antiperovskite Ca3SnO, +0.75% biaxial strain in the (110) plane / PET-OMat-S+D3(BJ) (machine-learned potential) / volume 22.1 A^3/atom [experiment: unstrained Ca3SnO (Pm-3m): volume 22.59 Å³/atom (diffraction)]
trigonal CsZnBiF6 [P312] / LDA / computed VBM–CBM gap 4.35 eV
TaMoCo6 [P-6m2] / PBEsol+SOC / N(E) within ~0.2 eV of EF 1.033 states/eV per atom
trigonal HfMoCN [P31m] / TASK / N(E) within ~0.4 eV of EF 0.393 states/eV per atom
tetragonal Y4Rh3Pd [P4/mmm] / r²SCAN / a 4.830 angstrom / length of lattice vector c 6.958 angstrom / theoretical density 7.885 g/cm3 / mean nearest-neighbor separation 2.970 angstrom
cubic Ti3Sn [Pm-3m], +0.5% uniaxial strain along [111] / vdW-DF-cx / N(E) within ~0.2 eV of EF 1.474 states/eV per atom / total energy per atom referenced to zero strain 0.223 meV atom⁻¹ / uniaxial stress σ (positive in tension) 1.092 GPa
tetragonal Rb2GaAlO4 [I-4] / PBEsol / mh* (harmonic average over directions) 2.395 m_0 / Voigt–Reuss–Hill shear modulus 30.60 GPa / isotropic Young's modulus in the Voigt–Reuss–Hill (VRH) scheme 80.30 GPa / elastic modulus C11 147.4 GPa / elastic modulus C12 34.63 GPa
monoclinic Y4InGaN6 [P2/m] / PBEsol / mh* (harmonic average over directions) 0.600 m_0 / Voigt–Reuss–Hill shear modulus 76.67 GPa / isotropic Young's modulus in the Voigt–Reuss–Hill (VRH) scheme 200.6 GPa / Poisson's ratio from the Hill-averaged bulk and shear moduli 0.308 / polycrystalline longitudinal sound velocity 6.495 km s⁻¹
tetragonal CaY2SbN [P4/mmm] / LDA / N(E) within ~0.2 eV of EF 0.645 states/eV per atom
monoclinic KRbLaYTe4 [P2/m], +0.8% biaxial strain in the (001) plane / PET-OMat-S (machine-learned potential) / total energy per atom referenced to zero strain 0.769 meV atom⁻¹ / mean in-plane stress (negative in compression) 0.390 GPa
Cu2ZnBr4 [I-42m] / PBEsol / Debye temperature (elastic) 172.1 K
rhombohedral SrVO2 [R-3m], on the lattice of CaVO2 / PBEsol / N(E) within ~0.2 eV of EF 1.037 states/eV per atom / mean magnitude of the group velocity on the Fermi surface 1.130 10⁵ m/s / spin polarization around the Fermi energy 78.47 % / largest on-site spin moment 1.839 μB
orthorhombic K2NaLiSSe [Pmm2], +1% biaxial strain in the (100) plane / HSE12s / computed minimum direct energy gap 3.468 eV
trigonal KCu3Se2 [P-3m1] / PET-OMAD-S (machine-learned potential) / elastic modulus C44 12.61 GPa / Poisson's ratio from the Hill-averaged bulk and shear moduli 0.266 / polycrystalline longitudinal sound velocity 2.547 km s⁻¹ / polycrystalline transverse sound velocity 1.438 km s⁻¹ / Debye temperature (elastic) 163.3 K
tetragonal TaNbWMo [I4/mmm], -1.5% biaxial strain in the (001) plane, other dimensions held / HSE06 / N(E) within ~0.2 eV of EF 0.541 states/eV per atom / total energy per atom referenced to zero strain 13.42 meV atom⁻¹ / mean in-plane stress (negative in compression) -9.294 GPa
tetragonal Rh5Cu [P4/mmm], at 12 GPa / r²SCAN / volume 12.8 A^3/atom
InGaPSb [Pmm2], -1.5% uniaxial strain along [100] / r²SCAN / wavenumber of the lowest-lying optical phonon at the Brillouin zone centre (negative if imaginary) 30.43 1/cm
trigonal KTlHfF6 [P312] / HSE06+BSE / ground-state direct-exciton binding energy 1.720 eV / lowest optically allowed excitonic transition energy 4.481 eV / n_BSE(589 nm) 1.683
tetragonal Ti4PtPd [P4/mmm] / AM05 (remark: without LO-TO splitting) / top zone-centre optical mode 327 1/cm
rhombohedral Pb4HgSe2Te3 [R3m] / PBEsol / formation energy per atom -0.34 eV/atom
RbCsPtC2 [P3m1] / PBEsol / Voigt–Reuss–Hill shear modulus 16.47 GPa / isotropic Young's modulus in the Voigt–Reuss–Hill (VRH) scheme 43.34 GPa / elastic modulus C11 36.40 GPa / elastic modulus C12 19.37 GPa / elastic modulus C13 10.80 GPa
chalcopyrite AgAlSe2 [I-42d] / B1WC / computed minimum direct energy gap 2.195 eV [experiment: band gap 2.7 eV (powder, diffuse reflectance)]
tetragonal KMg4Sb3 [P4/mmm] / PBEsol / elastic modulus C13 9.66 GPa / elastic modulus C33 36.19 GPa / elastic modulus C44 1.69 GPa / Poisson's ratio from the Hill-averaged bulk and shear moduli 0.344
monoclinic GeSe2O6 [P21/c], +1% biaxial strain in the (100) plane / SG4 / ⟨ε∞⟩ 3.477 / directionally averaged long-wavelength refractive index 1.865
tetragonal CaNiSiGe2 [I4mm] / PBEsol / elastic modulus C33 149.6 GPa / elastic modulus C44 50.59 GPa / ħω_p (directional average) 5.099 eV / unscreened plasma energy in the basal plane 5.414 eV / c-axis unscreened plasma energy 4.402 eV / directionally averaged resistivity–mean free path product 14.13 10⁻¹⁶ Ω m²
ScPtPd2 [P4/mmm] / HSE06 / elastic modulus C13 131.5 GPa / elastic modulus C33 236.4 GPa / elastic modulus C44 97.80 GPa / Poisson's ratio from the Hill-averaged bulk and shear moduli 0.311 / polycrystalline longitudinal sound velocity 4.743 km s⁻¹ / polycrystalline transverse sound velocity 2.483 km s⁻¹
orthorhombic SrCaAuCu [Amm2] / v2-sregTM / N(E) within ~0.2 eV of EF 0.569 states/eV per atom / mean magnitude of the group velocity on the Fermi surface 4.830 10⁵ m/s
cubic Al4SbBi3 [P-43m] / AM05 / bulk modulus K 44 GPa
cubic KTl2AlF6 [Fm-3m] / HSE06 / volume 16.8 A^3/atom
tetragonal CaMg2H6 [P4/mmm] / PET-OMAD-S (machine-learned potential) / wavenumber of the lowest-lying optical phonon at the Brillouin zone centre (negative if imaginary) 154.0 1/cm
monoclinic Zn4SeS2Te [Cm], +1.2% uniaxial strain along [100] / r2SCAN+D4 / volume 22.4 A^3/atom
monoclinic TaMo5 [P2/m], -2% uniaxial strain along [100] / WC / volume 15.7 A^3/atom